First-principles data

Calculations on a neutral nitrogen vacancy (site 1 of 4) in Zr4NbCN4 (R3m) (30-site supercell, all Δμ = 0 relative to the elemental phases) with DFT-PBEsol (remark: doubtful: it relaxed to a cell whose proportions differ from the given one's by over 8%) yield an energy of formation of 3.25 eV. Calculations on neutral antisite palladium on the thallium sublattice in YPdTl (P31m) (27-site supercell, all Δμ = 0 relative to the elemental phases) with DFT-HSE06 (remark: doubtful: it includes the strain energy of another functional's geometry) yield an energy of formation of -0.24 eV. With DFT (LDA), we obtain for Hg2Zn3S4Se(100) surface (I-4m2) (3.9 Å thick film) an E_vac − E_VBM of 5.94 eV. Calculations on Cs2HfBr4ClI (I4mm) with DFT (LDA) yield a m_h* (harmonic average over directions) of 0.861 m₀. With HISS, we obtain for MgNi2Al(110) surface (Fm-3m) (10.3 Å thick film) a mean density of states in a window of roughly ±0.2 eV centred on E_F of 0.364 states/eV per atom. Calculations on Fe2Pd4SeS3 (Cm) with DFT-PBEsol yield a mean density of states in a window of roughly ±0.4 eV centred on E_F of 0.537 states/eV per atom and a FePd2Se2–FePd2S2 mixing energy (Ibam endmembers as reference) of 3.455 meV per atom. Measurements on undoped AgAlO2 (Pna21) find a band gap of 2.95 eV (powder). With DFT-HSE06, we obtain for a hydrogen substitutional on oxygen (2-fold site) in beta-AgAlO2 (1 in every 16 substituted) a calculated largest E_g near the Fermi energy of 2.429 eV and a calculated HOMO-LUMO energy gap ΔE_HL of 0.000 eV. With DFT-PBEsol, we obtain for the (100) surface of Cd5S3Se2 (Immm) (3.9 Å film) an E_vac − E_VBM of 5.61 eV. Calculations on a neutral H interstitial in FeSO4 (Pnma) (48-atom cell) with DFT-r2SCAN yield a net spin magnetic moment per cell of 31 μB and a maximum spin magnetic moment on a single atom of 3.498 μB. With HSE12, we obtain for the (11-20) surface of Rb3HCl2 (P-3m1) (9.0 Å film) a calculated smallest direct gap of 3.859 eV. With HISS, we obtain for LiSnBr3(010) surface (P21/m) (4.3 Å thick film) a calculated bandgap of 4.48 eV. Calculations on neutral antisite yttrium on the thallium sublattice (site 1 of 2) in YTl2GaI6 (R3) (30-site supercell, all Δμ = 0 relative to the elemental phases) with DFT-PBEsol yield an energy of formation of 0.08 eV. Calculations on Zr2FeSi2(010) surface (C2/m) (3.9 Å thick film) with DFT-r2SCAN yield a calculated bandgap of 0.00 eV. With DFT-PBEsol, we obtain for Ba8Ir4AlGa3 (R3m) an incompressibility of 18 GPa. Calculations on Y4HfZrC6 (C2/m) with DFT-r2SCAN yield a formation energy per atom of -0.47 eV/atom. Calculations on a neutral nitrogen vacancy in pyrite-type SnN2 (24-atom supercell, Sn-rich conditions) with r²SCAN+D3(BJ)-ATM yield an energy of formation of 1.75 eV.